Calculated properties

ordered GaP₀.₇₅As₀.₂₅ (Cmc2₁, no. 36), Ge-on-As substitution (Ge_As), on 1 of 4 sublattice sites by r2SCAN meta-GGA => substitution energy 1.59 eV
β1-Cu₃Al, Bi-on-Al substitution, 1-in-8 replacement by r2SCAN+SOC (remark: doubtful) => substitution energy 2.80 eV
ScLaP (100) surface (I4/mmm, no. 139), d_slab = 8.3 Å by DFT (PBEsol) => work function 2.97 eV
Na2CuAs (Cmcm) by DFT (PBEsol) => bulk modulus 33 GPa
Sn6AsP2Se6 (C2/m) by r2SCAN+D3(BJ) => density of states within about 0.4 eV of the Fermi level 0.226 states/eV per atom
InLa₃Mg₂ (C2/m, no. 12), Sn-on-In substitution (Sn_In), on 1 of 4 sublattice sites by r2SCAN+SOC => density of states within about 0.4 eV of the Fermi level 0.880 states/eV per atom
Zr₂N₂O (010) surface (C2/m, no. 12), d_slab = 6.4 Å by HSE12s => calculated smallest direct gap 2.364 eV
Al₃RhRu₂ (10-10) surface (P-3m1, no. 164), d_slab = 7.3 Å by HSE12s => density of states within about 0.2 eV of the Fermi level 0.325 states/eV per atom
Ba2Zr6O13 (C2/m), neutral Zr vacancy (site 2 of 3), 42-atom cell by r2SCAN meta-GGA => mean outward shift of the defect site's first shell of neighbours 0.337 Å, largest shift of a host atom 0.586 Å
AlNiRuTi (F-43m, no. 216), neutral Ni vacancy (V_Ni), 32-atom cell, chemical potentials of the pure elements by DFT (PBEsol) => formation energy 1.57 eV
Al₆RhIr₅ (Cmmm, no. 65), neutral Rh-on-Ir antisite (Rh_Ir) (site 2 of 3), 36-site supercell by DFT (PBEsol) => density of states within about 0.4 eV of the Fermi level 0.310 states/eV per atom
RuNi2Cu (P4/mmm), (110) surface, 3.6 Å film by DFT (PBEsol) => surface energy 2.58 J/m2
AlCuRu₄Mo₂ (11-20) surface (R-3m, no. 166), d_slab = 10.6 Å by r2SCAN meta-GGA => mean distance to the nearest neighbour 2.536 Å, distance between the film's outermost nuclei 8.976 Å, shortest distance between two atoms 2.476 Å
TaSiTe (P4/nmm), sheet, 1 layer by r2SCAN+rVV10 => work function 4.29 eV
SnInBr₃ (R3c, no. 161) by HSE06 hybrid DFT => calculated smallest direct gap 2.104 eV
Cs₃Cl₂Br (P-3m1, no. 164) by DD-RSH-CAM => calculated widest gap near the Fermi level 7.950 eV, calculated gap between filled and empty levels 7.950 eV
Sn₂Mg₂Ba (100) surface (P4/nmm, no. 129), d_slab = 9.7 Å by DFT (PBEsol) => surface energy 0.72 J/m2
Sn₄PtIr (P4/mmm, no. 123) by DFT (PBEsol) => volume 21.7 Å³/atom
SnPb₄Se₄Te (Cm, no. 8) by HSE06 hybrid DFT => calculated band gap 0.62 eV [lab value: SnPb4Se4Te (alloy, Fm-3m): band gap = 0.14 eV (300 K, handbook value)]
NiPt₂Fe (P4mm, no. 99), Al-on-Fe substitution (Al_Fe), on 1 of 8 sublattice sites by r2SCAN meta-GGA => change in volume per atom 0.186 %
SnGaZnSb₃ (Imm2, no. 44), neutral Sb vacancy (V_Sb) (next to 2 Sn and 2 Zn), 30-site supercell by r2SCAN meta-GGA => mean outward shift of the defect site's first shell of neighbours -0.055 Å, largest shift of a host atom 0.498 Å
Cd5Zn3S6Te2 (R3m), neutral Te vacancy (site 1 of 2), 48-atom cell by r2SCAN meta-GGA => calculated gap between filled and empty levels 0.000 eV
Al₁₀Ge₂O₁₉ (Cmc2₁, no. 36), N-on-O substitution (N_O) (site 15 of 15), on 1 of 38 sublattice sites by HSE06 hybrid DFT => calculated widest gap near the Fermi level 3.404 eV, calculated gap between filled and empty levels 3.404 eV, net spin moment of the cell 1 μB, largest spin moment on one atom 0.637 μB
AlNi₂V (P4/mmm, no. 123), neutral vanadium-on-Ni antisite, 32-atom cell, chemical potentials of the pure elements by PET-OMat-S (machine-learned potential) => formation energy 1.03 eV